DFT results

r2SCAN run on Bi2NiFeTi2 (I-42d, #122) finished: bulk modulus = 95 GPa
r2SCAN+rVV10 run on copper indium selenide (CuInSe2) (P3m1, #156) finished: band centre from the Fermi level (filled shells, Se 4p) = -4.33 eV
r2SCAN+rVV10 run on Bi2RbBr7 (P-1, #2) finished: energy of formation = -1.07 eV per atom
r2SCAN+U run on double perovskite NiSr2TeO6 (C2/m, #12) finished: electrons per atom (filled shells, Ni 3d) = 8.2, band centre from the valence band top (filled shells, Ni 3d) = -2.56 eV, electrons per atom (filled shells, Te 5s) = 0.7, band centre from the valence band top (filled shells, Te 5s) = -9.28 eV, electrons per atom (filled shells, Te 5p) = 1.2, band centre from the valence band top (filled shells, Te 5p) = -5.35 eV
r2SCAN run on GaTiRh2 (Fm-3m, #225) finished: interband ε2 (3 eV) = 27, interband ε2 (5 eV) = 10
r2SCAN run on CoY2Si (P2_1/m, #11) finished: field gradient Vzz (Co) = 7.47 ×10²¹ V/m², field gradient's asymmetry (Co) = 0.52, quadrupole coupling size (Co) = 75.9 MHz, highest NQR line (Co) = 15.8 MHz, field gradient Vzz (Si) = 1.68 ×10²¹ V/m², field gradient's asymmetry (Si) = 0.22
r2SCAN run on RuScSbO6 (P4_2nm, #102), 99Ru Mössbauer spectrum finished: isomer shift against Ru metal (Ru) = -0.27 mm/s, quadrupole coupling (Ru) = 1.38 mm/s, field gradient Vzz (Ru) = 17.8 ×10²¹ V/m², field gradient's asymmetry (Ru) = 0.19
r2SCAN run on Y2CTe (R3m, #160) finished: permittivity at 633 nm (ε1) = 9.7, permittivity at 633 nm (ε2) = 10
r2SCAN run on Na3Ga3Te2O12 (Ia-3d) finished: elastic constant (C11) = 209 GPa, elastic constant (C12) = 67.4 GPa, elastic constant (C44) = 59.2 GPa
r2SCAN run on Pt3Co (Imm2, #44) finished: volume = 14.6 Å³ per atom [measured: Pt3Co (Pm-3m): volume = 14.06 Å³/atom (diffraction)]
r2SCAN run on TlK3Rb2F6 (C2/m, #12) finished: mean electron mass = 1.10 electron masses
r2SCAN run on K2Cr2VS6 (C2/m) finished: net moment = 0.64 μB per atom
r2SCAN run on NpLi2GeSe4 (P2/m, #10) finished: energy above hull = 69 meV/atom, cohesive energy = 3.88 eV/atom, density = 5.82 g/cm³, formation energy with spin-orbit coupling = -1.189 eV/atom
r2SCAN run on TiHf2Si2 (P4/mbm, #127) finished: plasma frequency = 2.16 eV, rms Fermi velocity = 3.01 ×10⁵ m/s, resistivity times mean free path = 33.9 ×10⁻¹⁶ Ω m², lowest plasma frequency = 1.87 eV, highest plasma frequency = 2.30 eV, resistivity times mean free path along best axis = 30.6 ×10⁻¹⁶ Ω m²
r2SCAN run on SnGaAg2 (P2_1/m, #11) finished: unscreened plasma energy of free electrons = 6.58 eV, least unscreened plasma energy over polarisations = 5.96 eV, lowest plasmon = 11.63 eV, plasmonic quality −ε1/ε2 at 633 nm = 0.97, sunlight absorbed by an opaque piece = 22 %, daylight through a 10 nm film = 19 %
r2SCAN run on Sc3MgPd2 (P4/mmm) finished: plasma frequency = 4.57 eV, rms Fermi velocity = 4.93 ×10⁵ m/s, resistivity times mean free path = 12.1 ×10⁻¹⁶ Ω m², lowest plasma frequency = 3.43 eV, highest plasma frequency = 5.04 eV, resistivity times mean free path along best axis = 10.2 ×10⁻¹⁶ Ω m²